DFT results

According to HSE06@PBE, MgZn2O3 in Cm (Cm order with 50% unlike pairs) has a calculated electronic band gap of 3.51 eV. Experimentally, MgZn2O3 (alloy, P63mc) has a band gap of 3.99 eV (film, optical transmission).
According to RPBE, Nb2AsP in Imm2 (+2% biaxial strain in the (001) plane) has a calculated electronic band gap of 0.00 eV.
At the WC level, InGa2BN4 in Pm shows a calculated electronic band gap of 1.13 eV.
At the PBE+rVV10L level, trigonal Ag₂PdSn in P3m1, no. 156 (fixed Ag₂CuSn cell) shows a calculated electronic band gap of 0.00 eV.
According to r2SCAN, hexagonal ZrCo₆Ge₆ in P6/mmm, no. 191 (biaxially strained by +3% in the (0001) plane, cell otherwise fixed) has a calculated electronic band gap of 0.00 eV.
According to PBE, monoclinic TaNbO₅ in Pm, no. 6 (biaxially strained by +2% in the (001) plane) has a calculated electronic band gap of 1.46 eV.
According to HSEsol, Pb3Zr2TiO9 in Pm has a calculated electronic band gap of 3.80 eV.
At the LDA level, WNb in Pm-3m shows a calculated electronic band gap of 0.00 eV.
According to r2SCAN+rVV10, osarsite (OsAsS) in P2₁/c, no. 14 has a calculated electronic band gap of 1.30 eV. Measurements on it find a band gap of 1.3 eV (powder, 300 K, optical).
According to PBEsol, α-cesium lead triiodide in Pm3̄m, no. 221 has a calculated electronic band gap of 1.42 eV.
At the HSEsol level, macedonite (PTO) shows a calculated electronic band gap of 2.82 eV.
According to GW (G0W0 from PBE), rhombohedral ordered Ge₀.₂₅Si₀.₇₅ in R3m, no. 160 (biaxially strained by -2% in the (0001) plane) has a calculated electronic band gap of 0.83 eV.
According to HSE06, Sn2GeSi in P21/m has a calculated electronic band gap of 0.52 eV.
At the PBEsol level, tetragonal Ta₃SbSe₁₀ in P4mm, no. 99 shows a calculated electronic band gap of 0.00 eV.
According to PBE+D3(BJ), hexagonal ordered GaTe₀.₅Se₀.₅ in P6̄m2, no. 187 (remark: doubtful: the gap is so narrow that the bands may be crossed or inverted) has a calculated electronic band gap of 0.12 eV. As measured, GaTe0.5Se0.5 (alloy, monoclinic, C2/m) has a band gap of 1.8 eV (nanostructure, photoluminescence).
At the PBE0@PBE level, WO3 in Pm-3m (+1.6% uniaxial strain along [001]) shows a calculated electronic band gap of 2.78 eV. Measurements on unstrained WO3 (P21/c) find a band gap of 2.7 eV.
At the r2SCAN level, fcc cobalt ([111] axis strained uniaxially by +1.5%) shows a calculated electronic band gap of 0.00 eV. Experiment gives unstrained Co (A1, Fm-3m) a band gap of 0 eV (metallic, no gap).
According to PBEsol, Cu3VO4 in I-42m (at 4 GPa) (remark: doubtful: the gap is so narrow that the bands may be crossed or inverted) has a calculated electronic band gap of 0.08 eV. Measurements on Cu3VO4 (I-42m) find an optical gap of 1.17 eV (roughly, at an unstated temperature, by diffuse reflectance, on a powder).
At the HSEsol level, tetragonal ordered Sn₀.₁Si₀.₉ in I4̄m2, no. 119 shows a calculated electronic band gap of 0.78 eV.
At the HSE03 level, Sb2O3 in Pccn shows a calculated electronic band gap of 2.60 eV. In the lab, it shows an optical gap of 3.32 eV (taking the transition as direct, at an unstated temperature, by diffuse reflectance, on a powder).
At the GW (G0W0 from PBE) level, cubic perovskite lead metastannate (at 2 GPa) shows a calculated electronic band gap of 2.92 eV. When PbSnO3 (Fd-3m) at ambient pressure is measured, the band gap is 2.8 eV (powder, UV-vis diffuse reflectance).
At the PBEsol level, trigonal Y₃AlN₄ in P3m1, no. 156 (fixed In₃AlN₄ cell) shows a calculated electronic band gap of 2.04 eV.
At the r2SCAN level, cubic CuZr in Pm3̄m, no. 221 (biaxially strained by -2% in the (111) plane) shows a calculated electronic band gap of 0.00 eV.
According to HSE06@PBE, a two-dimensional structure of tungsten diselenide has a calculated electronic band gap of 2.09 eV.
At the PBEsol level, cubic ordered Mg₀.₅Hg₀.₅In₂S₄ in F4̄3m, no. 216 (biaxially strained by +3% in the (110) plane) shows a calculated electronic band gap of 0.51 eV.
According to HSE06@PBE, rhombohedral Na₂NbNO₆ in R32, no. 155 (at 2.5 GPa) has a calculated electronic band gap of 3.40 eV.
At the PBEsol level, rhombohedral calcium titanium oxide in R3m, no. 160 shows a calculated electronic band gap of 2.29 eV. As measured, CaTiO3 (Pnma) has a band gap of 3.6 eV (approximate).
According to HSE06@PBE, orthorhombic yttrium orthoaluminate in Imma, no. 74 (biaxially strained by +2% in the (001) plane, cell otherwise fixed) has a calculated electronic band gap of 6.31 eV.
According to AM05, cubic magnesium orthogermanate in Fd3̄m, no. 227 has a calculated electronic band gap of 3.26 eV. Experiment gives Mg2GeO4 (spinel, Fd-3m) an optical gap of 5.1 eV (film, spectroscopic ellipsometry).
At the HSEsol level, NaLaO2 in I41/amd shows a calculated electronic band gap of 4.45 eV.
According to LDA, tetragonal ordered ZnS₀.₆Te₀.₄ in I4/mmm, no. 139 (fixed Sn₅S₃Te₂ cell) has a calculated electronic band gap of 0.00 eV.
At the PBE level, cubic ordered Sn₀.₅Ge₀.₅ in Fm3̄m, no. 225 shows a calculated electronic band gap of 0.00 eV.